Sb₄S₄BrI₃ in Pm, ε = +1% along [001], all other strain components zero by PBE+D3(BJ) -> average nearest-neighbor distance ⟨dNN⟩ 2.698 angstrom, shortest bond length from S to its first coordination sphere 2.505 angstrom, longest S bond length in the first coordination shell 2.689 angstrom
In₂AlN₂Sb in P3m1 by SCAN (remark: doubtful) -> mean density of states in a window of roughly ±0.2 eV centred on EF 0.177 states/eV per atom
Ti₂NbRu₃ in P4/mmm by MACE-MPA-0 (machine-learned potential) (remark: without LO-TO splitting) -> maximum zone-center phonon frequency (no LO-TO splitting) 300 1/cm
NbSi3C2Ge2 in P3m1 by rev-vdW-DF2 -> atomic volume 15 Å³/atom
In₅PAs₄ in Cm, under biaxial strain of -4.5% in the (001) plane by DFT-PBEsol -> atomic volume 26 Å³/atom
Mg₂GeO₄ in P3̄m1, under uniaxial strain of -0.8% in the [112̄0] direction by DFT-r2SCAN -> lattice parameter a 5.983 angstrom, cell parameter along the c axis 4.945 angstrom, density 4.035 g/cm^3, average nearest-neighbor distance ⟨dNN⟩ 1.847 angstrom, shortest bond length from O to its first coordination sphere 1.736 angstrom, longest O bond length in the first coordination shell 1.782 angstrom [lab value: unstrained Mg2GeO4 (olivine, Pnma): density = 4.04 g/cm³]
MnFe in Pm3̄m by MS2 -> mean density of states in a window of roughly ±0.2 eV centred on EF 0.857 states/eV per atom, average vF 3.728 10⁵ m/s, spin polarisation near the Fermi level 50.30 %, maximum site-projected spin moment 1.894 μ_B
CoNi7SiGe7 in Cm, +0.75% biaxial strain in the (100) plane by DFT-PBEsol -> lattice parameter a 10.50 angstrom, b-axis length 6.819 angstrom, cell parameter along the c axis 5.800 angstrom, density 8.046 g/cm^3, average nearest-neighbor distance ⟨dNN⟩ 2.315 angstrom, shortest bond length from Ni to its first coordination sphere 2.262 angstrom
tetragonal ZrO₂ by DFT-HSE06 -> calculated energy band gap 5.8 eV [lab value: band gap = 5.8 eV (tetragonal)]
TaNbVN3 in P3m1 by DFT (LDA) -> lattice parameter a 2.851 angstrom, cell parameter along the c axis 8.281 angstrom, density 10.45 g/cm^3, average nearest-neighbor distance ⟨dNN⟩ 2.132 angstrom, shortest bond length from V to its first coordination sphere 2.083 angstrom, longest V bond length in the first coordination shell 2.090 angstrom
CuAlO₂ in P3m1 by MACE-MPA-0 (machine-learned potential) -> atomic volume 12 Å³/atom [lab value: CuAlO2 (R-3m): volume = 10.04 Å³/atom (diffraction)]
Zr₇Nb₂ in P6̄m2 by PET-MAD-S 1.6 (machine-learned potential) (remark: without LO-TO splitting) -> maximum zone-center phonon frequency (no LO-TO splitting) 197 1/cm
MnS2 in Pa-3 by DFT-r2SCAN -> maximum site-projected spin moment 1.164 μ_B [lab value: MnS2 (pyrite, Pa-3): ordered moment = 5 μB (for Mn)]
ScBr₂ in Fm3̄m by DFT-PBE -> mean density of states in a window of roughly ±0.2 eV centred on EF 2.038 states/eV per atom, average vF 1.145 10⁵ m/s
TiMoTe₄ in P6̄m2, +3% [112̄0]/[0001] shear strain by rVV10 -> average nearest-neighbor distance ⟨dNN⟩ 2.785 angstrom, shortest bond length from Mo to its first coordination sphere 2.781 angstrom, longest Mo bond length in the first coordination shell 2.785 angstrom
Mg₂CdZnO₄ in P4/mmm by DFT (LDA) -> electron effective mass m* 0.22 mₑ
FePtNi6 in Cmcm by EAM (force field) -> lowest q = 0 optical phonon frequency ν_opt (minus sign if imaginary) 80.64 1/cm
SnGeSiN4 in Pm by PET-OMat-S (machine-learned potential) -> VRH shear modulus G 51.33 GPa, Hill Young's modulus EH 137.8 GPa, Voigt-Reuss-Hill Poisson ratio ν_VRH 0.342, hardness (Vickers, empirical estimate) 7.750 GPa, aggregate compressional wave velocity VP 6.598 km s⁻¹, polycrystalline shear wave velocity 3.232 km s⁻¹
ScNbO₄ in P4̄m2, under 9 GPa by DFT-PBEsol (remark: without LO-TO splitting) -> maximum zone-center phonon frequency (no LO-TO splitting) 690 1/cm
Ce₃Al in P6₃/mmc by DFT-PBE -> mean density of states in a window of roughly ±0.2 eV centred on EF 3.354 states/eV per atom, spin polarisation near the Fermi level 32.39 %, maximum site-projected spin moment 0.438 μ_B
Ge₂SSe₃ in C2, under uniaxial strain of +1.6% in the [001] direction by DFT-PBE -> lattice parameter a 11.06 angstrom, b-axis length 6.112 angstrom, cell parameter along the c axis 6.048 angstrom, density 3.958 g/cm^3, average nearest-neighbor distance ⟨dNN⟩ 2.332 angstrom, shortest bond length from Ge to its first coordination sphere 2.266 angstrom
1T-TiTe₂ in P3̄m1 by DFT-PBEsol -> atomic volume 25 Å³/atom [lab value: volume = 26.76 Å³/atom (diffraction)]
SnZrO₃ in Pm3̄m, starting symmetry: Pmmm by DFT-PBEsol -> energy per atom referenced to the Pm3̄m structure 0.00 meV/atom
Cu₂CoSnS₄ in Fmm2, under biaxial strain of -1% in the (001) plane by DFT-PBEsol -> maximum site-projected spin moment 1.838 μ_B, energy difference ΔE with respect to the unstrained lattice 1.116 meV/atom, average of the two in-plane principal stresses (tension taken as positive) -0.897 GPa